{"compound": "Fe3CoNi8", "space_group": "Pmmm", "method": "EAM (force field)", "volume [Å³/atom]": 11.1}
{"compound": "Na2HgO2", "space_group": "I4/mmm", "system": "biaxial ε∥ = +0.8%, (001) plane", "method": "DFT-LDA", "volume [Å³/atom]": 14.3, "expt.": "unstrained Na2HgO2 (I4/mmm): volume 15.58 Å³/atom (diffraction)"}
{"compound": "K5SnAs3", "space_group": "P21/c", "method": "DFT (PBEsol)", "volume [Å³/atom]": 32.0, "expt.": "volume 32.29 Å³/atom (293 K, diffraction)"}
{"compound": "ScBi2S4I", "space_group": "P4/mmm", "method": "DFT (PBEsol)", "volume [Å³/atom]": 32.5}
{"compound": "Lu2RhCoC2", "space_group": "Pmmm", "system": "+0.75% biaxial strain in the (100) plane", "method": "PET-OMat-S (machine-learned potential)", "volume [Å³/atom]": 15.1}
{"compound": "CuSnO2", "space_group": "P4mm", "system": "under uniaxial strain of -3% in the [100] direction", "method": "DFT-LDA", "volume [Å³/atom]": 14.7}
{"compound": "WS2 (tungsten disulfide)", "space_group": "P63/mmc", "method": "optB86b-vdW", "volume [Å³/atom]": 18.0, "expt.": "volume 17.68 Å³/atom (diffraction)"}
{"compound": "In2AlN3", "space_group": "P3m1", "method": "PET-MAD-S 1.6+D3(BJ) (machine-learned potential)", "volume [Å³/atom]": 13.7}
{"compound": "delta′-niobium nitride", "method": "PET-OMAD-S (machine-learned potential)", "volume [Å³/atom]": 10.7, "expt.": "volume 10.55 Å³/atom (diffraction)"}
{"compound": "infinite-layer CaCuO2", "method": "AM05", "volume [Å³/atom]": 11.6}
{"compound": "kesterite CZTSe", "space_group": "I-4", "system": "biaxial ε∥ = -1.5%, (001) plane", "method": "PBE+D3(BJ)", "volume [Å³/atom]": 23.4, "expt.": "unstrained Cu2ZnSnSe4 (I-42m): volume 22.93 Å³/atom (diffraction)"}
{"compound": "B2 CoFe", "system": "under uniaxial strain of -2% in the [110] direction", "method": "RPBE", "volume [Å³/atom]": 11.9, "expt.": "unstrained CoFe (Pm-3m): volume 11.66 Å³/atom (diffraction)"}
{"compound": "TiWAl", "space_group": "Fmm2", "system": "-2.4% uniaxial strain along [010]", "method": "PET-MAD-S 1.6 (machine-learned potential)", "volume [Å³/atom]": 15.8}
{"compound": "zinc-blende ZnS", "system": "biaxial ε∥ = +2.4%, (001) plane", "method": "Stillinger-Weber (force field)", "volume [Å³/atom]": 20.1, "expt.": "unstrained ZnS (F-43m): volume 19.78 Å³/atom (diffraction)"}
{"compound": "Mn3GaN (manganese gallium nitride)", "space_group": "P4/mmm", "system": "biaxial ε∥ = -3%, (001) plane", "method": "DFT (PBEsol)", "remark": "not the ground state", "volume [Å³/atom]": 10.0, "expt.": "unstrained Mn3GaN (Pm-3m): volume 11.85 Å³/atom (diffraction)"}
{"compound": "ZrTi3Si4", "space_group": "Pmm2", "method": "DFT (PBE)", "volume [Å³/atom]": 15.8}
{"compound": "SrInVO4", "space_group": "I4mm", "system": "at 7.5 GPa", "method": "r2SCAN meta-GGA", "remark": "doubtful: the cells may be in different spin or electronic states, so their differences needn't come from the stated change", "volume [Å³/atom]": 12.2}
{"compound": "In2PAs", "space_group": "R-3m", "method": "DFT (PBEsol)", "volume [Å³/atom]": 21.5}
{"compound": "YRh2Si2", "space_group": "I4/mmm", "method": "DFT (PBEsol)", "volume [Å³/atom]": 16.0}
{"compound": "AlB2 (aluminum diboride)", "space_group": "P6/mmm", "method": "r2SCAN meta-GGA", "volume [Å³/atom]": 8.4}
{"compound": "TaVN2", "space_group": "P-6", "method": "DFT (PBEsol)", "volume [Å³/atom]": 10.1}
{"compound": "AuPdNi2", "space_group": "I-4m2", "method": "DFT (PBEsol)", "volume [Å³/atom]": 13.2}
{"compound": "Sc2GaY3N6", "space_group": "Cm", "method": "PET-MAD-S 1.6+D3(BJ) (machine-learned potential)", "volume [Å³/atom]": 13.0}
{"compound": "hcp rhodium", "space_group": "P63/mmc", "method": "SCAN", "volume [Å³/atom]": 13.5, "expt.": "Rh (Fm-3m): volume 13.75 Å³/atom (diffraction)"}